| formula | space group | case | functional | remark | top optical phonon [cm-1] | experimental value |
|---|---|---|---|---|---|---|
| zirconium digermanide | P6₂22, No. 180 | - | SevenNet-0 (machine-learned potential) | without LO-TO splitting | 194 | - |
| tetragonal silver tetraiodocadmate | I4̄2m, No. 121 | +2.4% biaxial strain in the (100) plane, other dimensions held | GFN1-xTB (tight binding) | without LO-TO splitting | 151 | - |
| InBaP | P3m1, No. 156 | - | r²SCAN | without LO-TO splitting | 220 | - |
| Al₅GaN₆ | P3m1, No. 156 | -3% uniaxial strain along [0001] | r²SCAN | without LO-TO splitting | 910 | - |
| Pt₃ZrSi₂ | P6/mmm, No. 191 | - | HISS | without LO-TO splitting | 435 | - |
| In₂Te₂BrI | Cm, No. 8 | - | r2SCAN+D3(BJ) | without LO-TO splitting | 233 | - |
| CuLuO₂ | P6₃/mmc, No. 194 | - | optB88-vdW | without LO-TO splitting | 713 | - |
| CaSrSi | P4₂/mmc, No. 131 | - | PET-OMat-S (machine-learned potential) | without LO-TO splitting | 225 | - |
| CuNb₄ | C2/m, No. 12 | - | MACE-MPA-0 (machine-learned potential) | without LO-TO splitting | 197 | - |
| strontium disulfide | Immm, No. 71 | - | DFT-LDA | without LO-TO splitting | 450 | SrS2 (C2/c): highest zone-centre phonon 474 cm⁻¹ (nanostructure, Raman) |
| CaC2-type barium dioxide | - | +1.2% shear strain between [001] and [110] | r²SCAN | without LO-TO splitting | 909 | unstrained BaO2 (I4/mmm): highest zone-centre phonon 843 cm⁻¹ (powder, Raman) |
| AgZn₃ | Cmmm, No. 65 | - | PET-OMat-S (machine-learned potential) | without LO-TO splitting | 187 | - |